Measurements on Cd2SnO4 (Pbam) find a volume of 12.51 Å³/atom (diffraction). Calculations on Cd2SnO4 in Pbam with PBEsol yield an average volume per atom of 12.6 Å^3/atom. With PBE, we obtain for BaSrHfZrO6 in P2/m an average volume per atom of 14.6 Å^3/atom. As measured, ZnS (P63mc) has a volume of 19.81 Å³/atom (diffraction). Calculations on wurtzite ZnS with CHGNet 0.3.0 (machine-learned potential) yield an average volume per atom of 20.3 Å^3/atom. With PBE, we obtain for Ga2AlAs3 (gallium aluminum arsenide) in P3m1 an average volume per atom of 23.8 Å^3/atom. Calculations on KWO3 (potassium tungsten oxide) in Pm-3m with LDA yield an average volume per atom of 11.8 Å^3/atom. When GaSe (P63/mmc) is measured, the volume is 24.13 Å³/atom (diffraction). Calculations on gamma-GaSe in R3m with r2SCAN+D4 yield an average volume per atom of 24.7 Å^3/atom. Experiment gives CdAs2O6 (P-31m) a volume of 10.91 Å³/atom (293 K, diffraction). With PET-MAD-S 1.6 (machine-learned potential), we obtain for CdAs2O6 in P-31m an average volume per atom of 11.1 Å^3/atom. In experiments on La2O3 (Ia-3), the volume is 18.62 Å³/atom (diffraction). Calculations on A-type La2O3 with MACE-MPA-0+D3(BJ) (machine-learned potential) yield an average volume per atom of 16.1 Å^3/atom. Calculations on SnSi2Ge3 in I-4m2 with PBE yield an average volume per atom of 24.4 Å^3/atom. With PET-MAD-S 1.6 (machine-learned potential), we obtain for AgIn intermetallic in P3m1 an average volume per atom of 21.2 Å^3/atom. Calculations on Sr2CuO4 (strontium copper oxide) in I4/mmm with LDA yield an average volume per atom of 12.4 Å^3/atom. Calculations on MoWO6 (molybdenum tungsten oxide) in P4mm with PET-OMat-S (machine-learned potential) yield an average volume per atom of 14.3 Å^3/atom. With SevenNet-0 (machine-learned potential), we obtain for Sc2InGa2N5 in Imm2 an average volume per atom of 11.2 Å^3/atom. As measured, Al (Fm-3m) has a volume of 16.41 Å³/atom (diffraction). Calculations on Al in Fm-3m with MACE-MPA-0 (machine-learned potential) yield an average volume per atom of 16.5 Å^3/atom. Calculations on SnSi4Ge4C in Cm with PET-OMAD-S (machine-learned potential) yield an average volume per atom of 19.5 Å^3/atom. Calculations on Sc5AlN6 (scandium aluminum nitride) in P31m with PBEsol yield an average volume per atom of 12.6 Å^3/atom. Calculations on LiAu in R-3m with PET-MAD-S 1.6 (machine-learned potential) yield an average volume per atom of 15.0 Å^3/atom. With PBE, we obtain for BaSrAlGa7 intermetallic in Cm an average volume per atom of 22.6 Å^3/atom. Calculations on Al7InSb7As in Cm with PET-OMAD-S (machine-learned potential) yield an average volume per atom of 28.9 Å^3/atom. Calculations on MoGeSi in I4mm with MACE-MPA-0 (machine-learned potential) yield an average volume per atom of 14.5 Å^3/atom. Calculations on TaV4WC6 in P-6 with PET-OMat-S (machine-learned potential) yield an average volume per atom of 9.8 Å^3/atom. Calculations on TiCoGe (titanium cobalt germanide) in P-62m with AM05 yield an average volume per atom of 13.3 Å^3/atom. With PBE, we obtain for Sn2AsP in P4/mmm an average volume per atom of 23.2 Å^3/atom. Measurements on Sc3BSn (Pm-3m) find a volume of 19.10 Å³/atom (diffraction). With PET-OMat-S (machine-learned potential), we obtain for Sc3BSn in Pm-3m an average volume per atom of 20.2 Å^3/atom. Calculations on InAl3As3P in Cm with PET-OMAD-S (machine-learned potential) yield an average volume per atom of 23.4 Å^3/atom. When GaAs (F-43m) is measured, the volume is 22.59 Å³/atom (diffraction). Calculations on WZ GaAs with PET-MAD-S 1.6 (machine-learned potential) yield an average volume per atom of 22.8 Å^3/atom. Calculations on In3GaSe6 (indium gallium selenide) in R3 with LDA yield an average volume per atom of 23.9 Å^3/atom. With Stillinger-Weber (force field), we obtain for CdZnSe2 (cadmium zinc selenide) in R3m an average volume per atom of 25.1 Å^3/atom. Calculations on MoAsF in R3m with MACE-MPA-0+D3(BJ) (machine-learned potential) yield an average volume per atom of 19.7 Å^3/atom. With PBEsol, we obtain for In4AsSb3 in Amm2 an average volume per atom of 33.0 Å^3/atom. Experimentally, Cd (P63/mmc) has a volume of 21.59 Å³/atom (diffraction). Calculations on hcp Cd with PBEsol yield an average volume per atom of 20.5 Å^3/atom. Calculations on Al8AsP3Bi4 in R3m with PBE yield an average volume per atom of 26.8 Å^3/atom.